{"compound": "tetragonal CaAlSi", "space_group": "I4_1md, No. 109", "method": "r²SCAN", "magnetic moment per atom [Bohr magnetons per atom]": 0.0}
{"compound": "orthorhombic ThSnOS2", "space_group": "Cmcm, No. 63", "method": "r2SCAN+rVV10", "magnetic moment per atom [Bohr magnetons per atom]": 0.0}
{"compound": "triclinic C5H3O2N2Cl", "space_group": "P1, No. 1", "method": "r2SCAN+D4", "magnetic moment per atom [Bohr magnetons per atom]": 0.0}
{"compound": "tetragonal CuBe3S4", "space_group": "I-42m, No. 121", "method": "r2SCAN+rVV10", "magnetic moment per atom [Bohr magnetons per atom]": 0.0}
{"compound": "triclinic ZnBeB2O5", "space_group": "P-1, No. 2", "method": "r2SCAN+rVV10", "magnetic moment per atom [Bohr magnetons per atom]": 0.0}
{"compound": "cubic AgPdO3", "space_group": "Im-3, No. 204", "method": "r²SCAN", "magnetic moment per atom [Bohr magnetons per atom]": 0.0}
{"compound": "Fe5SiB2", "space_group": "I4/mcm", "method": "r²SCAN", "magnetic moment per atom [Bohr magnetons per atom]": 1.4, "experimental value": "saturation moment per atom = 1.169 μB (tetragonal Cr5B3-type, powder, 10 K, M(H) magnetisation)"}
{"compound": "rhombohedral Al3O3N", "space_group": "R-3m, No. 166", "method": "r²SCAN", "magnetic moment per atom [Bohr magnetons per atom]": 0.0}
{"compound": "orthorhombic KNb(AsO4)2", "space_group": "Pnma, No. 62", "method": "r2SCAN+rVV10", "magnetic moment per atom [Bohr magnetons per atom]": 0.0}
{"compound": "orthorhombic FeNi4P", "space_group": "Cmcm, No. 63", "method": "r²SCAN", "magnetic moment per atom [Bohr magnetons per atom]": 0.6}
{"compound": "hexagonal YFe6Sn4Ge2", "space_group": "P6/mmm, No. 191", "method": "r²SCAN", "magnetic moment per atom [Bohr magnetons per atom]": 0.0}
{"compound": "orthorhombic Ca2RuO3I", "space_group": "Cmcm, No. 63", "method": "r2SCAN+rVV10", "magnetic moment per atom [Bohr magnetons per atom]": 0.0}